Calculated properties

- RbK3Ge2I8 in Amm2, No. 38: hybrid DFT (HSE06) energy of formation -1.10 eV per atom
- Pd3Nb in P6_3/mmc, No. 194: LAK energy of formation -0.30 eV per atom
- Sn3In3SrBa2H3 in R3, No. 146: DFT (PBEsol) energy of formation -0.48 eV per atom
- ZnSnSeTe in P6_3mc, No. 186: r²SCAN-L (remark: doubtful: it includes the strain energy of another functional's geometry) energy of formation -0.41 eV per atom
- Pt5Fe in C2/m, No. 12: DFT (r2SCAN) energy of formation -0.19 eV per atom
- SrCa2PdAl3Ge2 in Amm2: DFT (PBEsol) energy of formation -0.63 eV per atom
- Hg2Ge2PAs3 in C2, No. 5: DFT (r2SCAN) energy of formation 0.00 eV per atom
- SnS in P2_12_12_1, No. 19: DFT (PBEsol) energy of formation -0.48 eV per atom [measured: SnS (Pnma): formation enthalpy -100 kJ/mol (298 K)]
- NbSe2IBr in P-1, No. 2, nanosheet, layer number N = 1: r²SCAN-L (remark: doubtful: it includes the strain energy of another functional's geometry) energy of formation -0.83 eV per atom
- MoSe2 in Pa-3: revTPSS (remark: doubtful: it includes the strain energy of another functional's geometry) energy of formation -0.14 eV per atom [measured: MoSe2 (P63/mmc): formation enthalpy -0.8091 eV/atom (powder, 298.15 K, fluorine-combustion calorimetry)]
- orthorhombic antiperovskite Ba3GeO: r²SCAN+D3(BJ) energy of formation -1.56 eV per atom
- Al2GaIn3N6 in C2, No. 5: rev-vdW-DF2 (remark: doubtful: it includes the strain energy of another functional's geometry) energy of formation -0.59 eV per atom